First-principles data

r²SCAN+U and HSE06 predicts that Ba3Mn2RuO9 (R3m) has an ε(0) of 25.0.
In the lab, MgNb2O6 (Pbcn) shows a static permittivity of 21.4 (ceramic, at microwave frequencies). DFT (r2SCAN) predicts that MgNb2O6 (No. 60) has an ε(0) of 21.7.
r²SCAN and r²SCAN+rVV10 predicts that C2O4Sn (No. 15) has an ε(0) of 9.7.
DFT (r2SCAN) predicts that In2O5Zn2 (No. 160) has an ε(0) of 14.0.
r²SCAN+U and HSE06 predicts that CoK2O7V2 (No. 113) has an ε(0) of 6.5.
r²SCAN+U and HSE06 predicts that BFeO4Pb (No. 62) has an ε(0) of 14.2.
r²SCAN and r²SCAN+rVV10 gives Hg3MgTe4 (No. 215) an ε(0) of 18.0.
DFT (r2SCAN) predicts that Cu2HfSTe2 (No. 12) has an ε(0) of 14.0.
Experiment gives H4Mg3O9Si2 (serpentine) a static permittivity of 6.1 (microwave or radio frequency). r²SCAN and r²SCAN+rVV10 gives H4Mg3O9Si2 (No. 157) an ε(0) of 5.3.
r²SCAN+U and HSE06 predicts that perovskite CrO3Tb has an ε(0) of 15.6.
DFT (r2SCAN) predicts that F5KNaNbO (No. 33) has an ε(0) of 5.6.
DFT (r2SCAN) predicts that Ti2Pd2GaSb (I-42d) has an ε(0) of 27.3.
r²SCAN and r²SCAN+rVV10 predicts that Al2Se4Sr (No. 66) has an ε(0) of 8.6.
DFT (r2SCAN) predicts that La4O7Se3Si2 (No. 141) has an ε(0) of 17.9.
r²SCAN+U and HSE06 gives Sr2YCu2CoO7 (Ima2) an ε(0) of 15.1.
DFT (r2SCAN) gives ullmannite-type IrSbSe (P213) an ε(0) of 20.4.
r²SCAN and r²SCAN+rVV10 predicts that CsErZnTe3 (Cmcm) has an ε(0) of 11.3.
DFT (r2SCAN) gives O6SbTaTi (No. 2) an ε(0) of 41.7.
Experimentally, O3Pb2 (P21/c) has a static permittivity of 15 (powder, 300 K, dielectric measurement). r²SCAN and r²SCAN+rVV10 predicts that O3Pb2 (No. 63) has an ε(0) of 31.0.
r²SCAN and HSE06 gives CuO4Y2 (No. 64) an ε(0) of 14.3.
DFT (r2SCAN) predicts that O8P2PtSr (No. 12) has an ε(0) of 11.9.
DFT (r2SCAN) predicts that La3InS6 (P21212) has an ε(0) of 19.0.
DFT (r2SCAN) gives CaGeHfO5 (No. 15) (remark: has imaginary modes) an ε(0) of 21.5.
r²SCAN and HSE06 predicts that CuO9P3 (No. 9) has an ε(0) of 7.5.